First-principles data

| Crystal | Space group | Case | Method | Remark | Result | experiment |
|---|---|---|---|---|---|---|
| ScRuGe | P-62m, no. 189 | - | DFT-r2SCAN | - | resistivity at 300 K of a square wire 8 nm wide in r2SCAN, with any correction for spin-orbit coupling 31.5 μΩ cm; Drude lifetime of the electrons at 300 K in r2SCAN, with any correction for spin-orbit coupling 7.3 fs; phonon-limited resistivity at 77 K by Ziman's formula in r2SCAN, with any correction for spin-orbit coupling 13.52 μΩ cm; plasma energy in r2SCAN 2.87 eV; rise of the phonon-limited resistivity with temperature at 300 K in r2SCAN, with any correction for spin-orbit coupling 0.360 % per K; ratio of the highest to the lowest resistivity by direction in r2SCAN, with any correction for spin-orbit coupling 39.02 | - |
| Nd5Th3P8 | R-3m | - | phonons alone in r2SCAN, at 300 K | - | mean free path of electrons at 300 K in r2SCAN 12.7 nm | - |
| Th5As4Te | C2/m, no. 12 | - | r2SCAN+rVV10 | - | spin polarisation of the current, negative for the minority spin 0.00 %; root-mean-square Fermi velocity 5.07 10⁵ m/s; lowest plasma frequency of any direction 3.68 eV; resistivity times mean free path 17.9 10⁻¹⁶ Ω m²; resistivity times mean free path, along the best axis 17.2 10⁻¹⁶ Ω m²; resistivity times mean free path, along the worst axis 19.0 10⁻¹⁶ Ω m² | - |
| Ta4Ni3 | P6/mmm | - | DFT-r2SCAN | - | root-mean-square Fermi velocity 3.53 10⁵ m/s; plasma frequency along a 3.65 eV; plasma frequency along b 3.65 eV; plasma frequency along c 5.78 eV | - |
| rhombohedral NdOF | - | - | rev-vdW-DF2 | - | volume 14.9 Å³ per atom | volume 14.74 Å³/atom (diffraction) |
| Y3IrGa3 | Cmcm, no. 63 | - | DFT-r2SCAN | - | density 7.43 g/cm³; energy above competing phases 56 meV/atom; cohesive energy 4.79 eV/atom; states at Fermi level 0.62 per eV per atom | - |
| Tl4As2O7 | C2/c, no. 15 | (001)-oriented surface | r2SCAN+rVV10 | - | ionization potential 5.37 eV | - |
| BaSnSi3O9 | P-6c2, no. 188 | - | Boltzmann equation in r2SCAN | - | share of the lattice thermal conductivity that is tunnelling between modes in r2SCAN at 300 K 10.5 %; ratio of the best direction's lattice thermal conductivity to the worst's at 300 K by the Boltzmann equation in r2SCAN 1.56; lattice thermal conductivity in its worst direction at 300 K by the Boltzmann equation in r2SCAN 2.87 W/(m K); mean width of the phonons, as a share of their frequency, in r2SCAN at 300 K 1.7 %; mean lattice thermal conductivity at 300 K by the Boltzmann equation in r2SCAN 3.41 W/(m K) | - |
| Y2TeS2 | Immm | - | HSE06+D3 | - | calculated least direct gap 2.79 eV; density 4.27 g/cm³; energy above competing phases 80 meV/atom | - |
| pyrochlore La2Hf2O7 | Fd-3m | - | r2SCAN+rVV10 | - | bulk modulus 179 GPa | - |
| BiTiNbO6 | Pna2_1, no. 33 | start: r²SCAN, carriers: electrons | G0W0@r2SCAN | - | electron mass by G0W0, in the lightest direction 1.34 mₑ; electron mass by G0W0, in the heaviest direction 6.09 mₑ; assured density-of-states mass of the electrons by G0W0 4.18 mₑ; complexity factor of the electrons by G0W0 2.8; assured complexity factor of the electrons by G0W0 2.8 | - |
| K3DyV2O8 | P-3m1, no. 164 | - | DFT-r2SCAN | - | strongest infrared line 758 cm⁻¹; strength of the strongest infrared line 6347 km/mol per formula unit; strength per volume of all the infrared lines 48.44 km/mol per Å³; share of the strongest infrared line in the strength of all 57 %; highest vibration at Γ, without the longitudinal shift 966 cm⁻¹ | - |
| Ni8P3 | R-3c, no. 167 | - | r2SCAN+rVV10 | - | density 8.16 g/cm³; energy above competing phases -1 meV/atom; cohesive energy 5.01 eV/atom; states at Fermi level 0.37 per eV per atom | - |
| SnSe2 | Fdd2, no. 43 | (131)-oriented surface | DFT-r2SCAN | perhaps lowered by a distortion | surface energy 0.23 J/m² | - |
| 2H-MoTe2 | P6_3/mmc, no. 194 | - | rev-vdW-DF2 | - | volume 25.4 Å³ per atom | volume 24.96 Å³/atom (diffraction) |
| LiBiSnTe3 | Imm2, no. 44 | - | DFT-HSE06 | - | calculated band gap 0.00 eV | - |
| Y2ZrO5 | Cmc2_1, no. 36 | - | DFT-HSE06 | - | lattice thermal conductivity in its best direction at 300 K by the Boltzmann equation in HSE06 10.62 W/(m K); rise in the lattice thermal conductivity in HSE06 at 300 K with one isotope of each element 0.26 % | - |
| Ga4SnSb2Se | I-42m | - | a photodiode's simulation (drift-diffusion, with HSE06's gap and carriers and r2SCAN+rVV10's spectrum) | - | photodiode bandwidth 91.57 GHz; bandwidth-efficiency product 82.59 GHz; saturation current density 34049.1 A/cm²; quantum efficiency at 940 nm 90 % | - |
| LiNdTi2O6 | Pmc2_1, no. 26 | - | DFT-r2SCAN | - | bulk modulus 142 GPa | - |
| ZrSnO4 | P2/c | temperature: 900, bands: hse06, carriers: electrons, doping: 19 | strained cells' levels (r2SCAN, without spin-orbit coupling) | - | electrons' deformation potential 4.4 eV | - |
| CdBeSe2 | Pna2_1, no. 33 | - | AMSET without the carriers' screening of phonons (r2SCAN's bands fitted to HSE06's, with spin-orbit coupling) | - | mobility of electrons at 600 K by AMSET 78 cm²/(V s); peak power factor with electrons at 600 K by AMSET 3.7 μW/(cm K²); Seebeck coefficient with 10¹⁹ electrons per cm³ at 600 K by AMSET -190 μV/K; peak figure of merit with electrons at 600 K for an assumed lattice 0.19; mobility of electrons at 600 K by AMSET along the second-best axis 82 cm²/(V s); rate at which polar phonons scatter electrons in the pure crystal at 600 K 102.3 per ps | - |
| Zr6ON2 | Pnnm | - | phonons alone in r2SCAN, at 300 K | - | mean free path of electrons at 300 K in r2SCAN, with any correction for spin-orbit coupling 1.8 nm; phonon-limited resistivity at 300 K in r2SCAN, with any correction for spin-orbit coupling 140.96 μΩ cm | - |
| CdGaSbS | R3m, no. 160 | - | HSE06+D3 | - | calculated least direct gap 0.97 eV; density 5.34 g/cm³; energy above competing phases 14 meV/atom | - |
| beta′-MoO3 | - | - | DFT-HSE06 | - | lattice thermal conductivity in its best direction at 300 K by the Boltzmann equation in HSE06 7.51 W/(m K); rise in the lattice thermal conductivity in HSE06 at 300 K with one isotope of each element 1.19 % | - |